At the HSE06@PBE level, an InNaF4(11-20) slab (R-3m) (5.8 Å film) shows a theoretical smallest valence-to-conduction band gap at the same k-point of 6.668 eV.
At the PBE+D3(BJ) level, a 2D sheet of CdI2-type platinic oxide (1 layer) shows a theoretical smallest valence-to-conduction band gap at the same k-point of 2.152 eV.
According to HSEsol, a BiSrO2I(100) slab (Cmcm) (5.9 Å film) has a theoretical smallest valence-to-conduction band gap at the same k-point of 3.616 eV.
At the r²SCAN level, CuBiSeO (P4/nmm) shows a theoretical smallest valence-to-conduction band gap at the same k-point of 0.586 eV.
According to rev-vdW-DF2, a gamma-YPS(010) slab (16.2 Å film) has a theoretical smallest valence-to-conduction band gap at the same k-point of 4.131 eV.
At the HSE06 level, a 2D sheet of SnGeSSe3 (Pm) (2 layers) shows a theoretical smallest valence-to-conduction band gap at the same k-point of 1.034 eV.
According to r²SCAN+D4, a Ga2NP(11-20) slab (P3m1) (3.5 Å film) has a theoretical smallest valence-to-conduction band gap at the same k-point of 2.645 eV.
According to PBE0@PBE, the (100) surface of CdSn2O3 (C2/m) (9.1 Å film) has a theoretical smallest valence-to-conduction band gap at the same k-point of 3.083 eV.
At the PBEsol level, the (100) surface of HfZrTi2O8 (I-4m2) (3.4 Å film) shows a theoretical smallest valence-to-conduction band gap at the same k-point of 3.305 eV.
According to PBEsol, a (001) film of KI (about 10 Å thick, with Na for the outermost K) has a theoretical smallest valence-to-conduction band gap at the same k-point of 3.475 eV.
In the lab, bulk GaSe (P63/mmc) shows a smallest direct gap of 1.97 eV (powder, diffuse reflectance). According to r²SCAN+D4, a 2D sheet of β-gallium monoselenide (3 layers) has a theoretical smallest valence-to-conduction band gap at the same k-point of 1.762 eV.
Measurements on bulk Cd3ZnO4 (alloy, Fm-3m) find an optical gap of 2.8 eV. At the r²SCAN0+D4 level, the (010) surface of Cd3ZnO4 (C2/m) (6.6 Å film) shows a theoretical smallest valence-to-conduction band gap at the same k-point of 2.185 eV.
According to PBE, the (010) face of silver sesquioxide (Ag2O3) (Fdd2) (6.5 Å film) has a theoretical smallest valence-to-conduction band gap at the same k-point of 0.300 eV.
At the HSE06@PBE level, the (11-20) surface of MgHg2S3 (P3m1) (6.2 Å film) shows a theoretical smallest valence-to-conduction band gap at the same k-point of 2.337 eV.
At the r²SCAN+D3(BJ)-ATM level, the (11-20) surface of Zn4S3Se (P3m1) (9.6 Å film) shows a theoretical smallest valence-to-conduction band gap at the same k-point of 2.875 eV.
Experiment gives CsI (Pm-3m) a band gap of 6.2 eV. According to HSE06+D3(BJ), rock salt caesium iodide has a theoretical smallest valence-to-conduction band gap at the same k-point of 4.889 eV.
According to PBE, a B2NP(11-20) slab (R3m) (7.3 Å film) has a theoretical smallest valence-to-conduction band gap at the same k-point of 0.852 eV.
At the HSEsol level, a Ga3SbAs2(11-20) slab (P3m1) (6.3 Å film) shows a theoretical smallest valence-to-conduction band gap at the same k-point of 1.021 eV.
At the HSE06 level, ScAgS2 (R3m) shows a theoretical smallest valence-to-conduction band gap at the same k-point of 3.062 eV.
According to PBE0, an InScY2N4(100) slab (I4/mmm) (4.8 Å film) has a theoretical smallest valence-to-conduction band gap at the same k-point of 2.034 eV.
As measured, bulk NaCl (Fm-3m) has a band gap of 8.7 eV (single crystal, direct). According to HSE06@PBE, the (110) surface of rock-salt NaCl (Fm-3m) (8.1 Å film) has a theoretical smallest valence-to-conduction band gap at the same k-point of 5.600 eV.
According to HSE06, TiZrP2Cl2 (Pm) has a theoretical smallest valence-to-conduction band gap at the same k-point of 2.319 eV.
Experiment gives bulk Sn (α, Fd-3m) a band gap of 0.0 eV (300 K). At the PBEsol level, the (111) surface of α-Sn (Fd-3m) (3.8 Å film, hydrogen-capped) shows a theoretical smallest valence-to-conduction band gap at the same k-point of 0.637 eV.
Experiment gives ZnMgO2 (alloy, P63mc) a band gap of 4.5 eV (film). At the HSE06@PBE level, a ZnMgO2(11-20) slab (R-3m) (6.0 Å film) shows a theoretical smallest valence-to-conduction band gap at the same k-point of 2.797 eV.